[r2SCAN] La2Bi2Ti3O12 [Aea2], (100)-oriented surface: surface energy = 1.24 J/m2
[Boltzmann equation in PET-MAD, on a structure that the potential relaxed and DFT didn't] PtGeS [Pca21], temperature: 300, grain: 20: share of the lattice thermal conductivity that is tunnelling between modes at 300 K by the Boltzmann equation in a learned potential = 0.00 %, share of the heat-carrying phonons' scattering that is by four-phonon collisions at 300 K by the Boltzmann equation in a learned potential = 3.0 %, free path beyond which half of the heat is carried at 300 K by the Boltzmann equation in a learned potential = 137.2 nm, lattice thermal conductivity along a at 300 K by the Boltzmann equation in a learned potential = 26.08 W/(m K), lattice thermal conductivity along b at 300 K by the Boltzmann equation in a learned potential = 20.84 W/(m K), lattice thermal conductivity along c at 300 K by the Boltzmann equation in a learned potential = 27.43 W/(m K)
[r2SCAN] θ-CuGa2: net moment = 0.00 μB/atom
[r2SCAN+rVV10] 3C-SiC [F-43m]: energy of formation = -0.32 eV/atom; vs experiment: formation enthalpy = -65.3 kJ/mol (β, cubic, 298 K)
[r2SCAN+U] rhombohedral BiFeO3: volume = 12.5 Å³/atom; vs experiment: volume = 12.36 Å³/atom (296 K, diffraction)
[r2SCAN+U] BaCo2(PO4)2 [R-3]: density = 4.66 g/cm³, energy above competing phases = -23 meV/atom
[HSE06+D3] B6O7N5H11 [P-1]: energy of formation = -1.29 eV/atom
[r2SCAN, with independent particles] Ac2AsI2 [R-3m], gap: HSE06, wavelength: 193, period: 100, width: 30, height: 150: film's refractive index n at 193 nm = 2.03, film's extinction coefficient k at 193 nm = 1.90